Calculated properties

1. RbKLi2Te2 (P4mm): HSE calculated minimum direct energy gap 3.162 eV
2. Ba1 Be1 H1 Sb1 (P3m1, No. 156), on the lattice of SrBeSbH: r2SCAN0 calculated minimum direct energy gap 3.519 eV
3. Ge1 S3 Se3 Zr2 (P3m1, No. 156): HSE calculated minimum direct energy gap 1.439 eV, directionally averaged hole effective mass (harmonic mean) 0.327 m_e
4. Ga2 N3 Sc1 (Immm, No. 71), on the lattice of ScIn2N3: r2SCANh calculated minimum direct energy gap 1.384 eV
5. O3 S1 (P21/c, No. 14), +1.5% biaxial strain in the (001) plane: DD-RSH-CAM calculated minimum direct energy gap 11.00 eV
6. B1 Ga1 P2 (P3m1, No. 156), -1% uniaxial strain along [1-100]: HSE calculated minimum direct energy gap 1.816 eV
7. LiCd2AlSe4 (I-4), at 4 GPa: DD-r2SCANH calculated minimum direct energy gap 3.492 eV
8. Hg1 I2 O2 Pb2 (C2/m, No. 12): B3LYP calculated minimum direct energy gap 3.241 eV
9. S2 Se4 Sn2 Zr1 (C2/m, No. 12), at 1 GPa: HISS calculated minimum direct energy gap 1.604 eV
10. BN (F-43m), +0.75% shear strain between [110] and [001]: LAK calculated minimum direct energy gap 9.582 eV [expt.: BN (hexagonal (h-BN), P63/mmc): smallest direct gap 6.4 eV (film, 300 K, photocurrent spectroscopy)]
11. Al4 As4 Ga1 N1 (I-4, No. 82): r2SCANh calculated minimum direct energy gap 2.183 eV
12. Al3 Ga1 S4 Te2 (Cm, No. 8): HSE calculated minimum direct energy gap 0.953 eV
13. As1 Ca4 Cl1 Te2 (I4/mmm, No. 139): HSE calculated minimum direct energy gap 2.354 eV
14. Bi1 In2 Pt4 Sb1 Ti4 (I-4, No. 82), +4.5% uniaxial strain along [110]: DD-r2SCANH+SOC calculated minimum direct energy gap 0.912 eV
15. F6 K1 Nb1 (Fm-3m, No. 225): GGA-PBEsol calculated minimum direct energy gap 5.715 eV
16. Li2AgBiCl6 (R3): optB88-vdW calculated minimum direct energy gap 3.189 eV
17. InGa2BAs4 (R3m): HISS (remark: doubtful) calculated minimum direct energy gap 0.398 eV
18. Ag2 Al1 B1 Se4 (I-4, No. 82): WC calculated minimum direct energy gap 1.215 eV
19. ilmenite-type MgGeO3 (R-3), -3% uniaxial strain along [0001], other dimensions held: r²SCAN calculated minimum direct energy gap 5.023 eV [expt.: unstrained MgGeO3 (Pbca): optical gap 5.68 eV (polycrystal, 295 K, diffuse reflectance)]
20. ordered Mg0.6Zn0.4O (C2/m, No. 12): GW (G0W0@r2SCAN) calculated minimum direct energy gap 5.412 eV
21. Pb2 S1 Se2 Sn2 Te1 (Cm, No. 8): TASK calculated minimum direct energy gap 0.946 eV
22. O5 Se1 Y2 (Aem2, No. 39), on the lattice of Bi2SeO5: HSE06+D3(BJ) calculated minimum direct energy gap 5.587 eV
23. Sc3AlN4 (Pm-3m), at 15 GPa: LDA calculated minimum direct energy gap 0.159 eV
24. S3 Se5 Sn3 Ti1 (P3m1, No. 156), -0.8% uniaxial strain along [1-100]: HSE06+D3(BJ) (remark: doubtful: the cells may differ in a second way, such as a distortion that only some of them made, so their differences needn't come from the stated change) calculated minimum direct energy gap 1.132 eV
25. Li1 Sc1 Se2 (R3m, No. 160): MS2 calculated minimum direct energy gap 2.374 eV
26. O1 Te3 Zn4 (P-43m, No. 215), +1.5% biaxial strain in the (001) plane: HSE (remark: doubtful) calculated minimum direct energy gap 0.476 eV
27. diamond (C), +3% biaxial strain in the (110) plane: r²SCAN calculated minimum direct energy gap 5.080 eV [expt.: unstrained C (diamond, Fd-3m): smallest direct gap 7.3 eV]
28. Al1 B1 Ga1 P3 (P3m1, No. 156), at 16 GPa: B1WC calculated minimum direct energy gap 2.480 eV
29. Ag1 Cs1 F6 Hf1 (P312, No. 149): TPSSh calculated minimum direct energy gap 4.749 eV
30. H4 Lu2 S2 Sr1 (I4/mmm, No. 139), +1% uniaxial strain along [100]: HSE calculated minimum direct energy gap 2.736 eV, strain energy Es 0.649 meV/atom, uniaxial tensile stress (negative in compression) 1.416 GPa
31. In4GaAs2P3 (R3m): TASK calculated minimum direct energy gap 0.832 eV
32. ordered As2Se0.5S0.5 (P-1, No. 2): HSE calculated minimum direct energy gap 0.625 eV